DFT results

Compound	Space group	Functional	Result	experiment
HfNbPdZr	P4mm, tetragonal	r²SCAN	states at the Fermi level per eV per atom of its element (Hf 5d) 0.66; states at the Fermi level per eV per atom of its element (Zr 4d) 0.72; states at the Fermi level per eV per atom of its element (Nb 4d) 1.14; states at the Fermi level per eV per atom of its element (Pd 4d) 0.17	-
Ba₃Cr₂S₆	R-3c, rhombohedral	r²SCAN	quadrupole coupling size (S) 9.37 MHz; highest NQR line (S) 4.77 MHz	-
Y4C2Se	R-3m	r2SCAN+rVV10	permittivity at 633 nm (ε1) 7.6; permittivity at 633 nm (ε2) 7.3	-
As₂La₆S₃Si	C2/m, monoclinic	r2SCAN+rVV10	resistivity times mean free path along worst axis 27.7 ×10⁻¹⁶ Ω m²	-
BiGaSe₅Sr₂	Cmc2₁, orthorhombic	r2SCAN+rVV10	distance to the next valence band 0.16 eV	-
cubic Mn₂RhSn	-	r2SCAN+SOC	spin magnetisation 0.05 T	Mn2RhSn (inverse tetragonal Heusler, I-4m2): saturation moment per atom = 0.4925 μB (1.8 K, SQUID magnetometry)
CGe₂Ru₂Y₂	C2/m, monoclinic	r²SCAN	elastic constant (C46) 0.9 GPa	-
Sr2SnSe5	P21212	r2SCAN+rVV10	electrons per atom (filled shells, Sn 5s) 1.3; band centre from the valence band top (filled shells, Sn 5s) -7.47 eV; electrons per atom (filled shells, Sn 5p) 2.0; electrons per atom (filled shells, Se 4p) 4.8; band centre from the valence band top (filled shells, Se 4p) -1.82 eV	-